How well do first-principles methods describe Ba2B6O9(OH)4 (P21)?

### Volume
| source | value | notes |
|---|---|---|
| PBE0 | 10.01 Å³/atom | calculated |
| BLYP | 10.7 Å³/atom | calculated |
| MS2 | 9.94 Å³/atom | calculated |
| revTPSS | 10.03 Å³/atom | calculated |
| r2SCANh | 9.88 Å³/atom | calculated |
| HSEsol | 9.66 Å³/atom | calculated |
| HSE06 | 10.03 Å³/atom | calculated |
| LDA | 9.34 Å³/atom | calculated |
| r2SCAN | 9.93 Å³/atom | calculated |
| PBE | 10.29 Å³/atom | calculated |
| PBE+D3 | 9.97 Å³/atom | calculated |
| AM05 | 9.97 Å³/atom | calculated |
| PBEsol | 9.77 Å³/atom | calculated |
| HSE06+D3 | 9.7 Å³/atom | calculated |
| measured | 9.86 Å³/atom | 296 K, diffraction |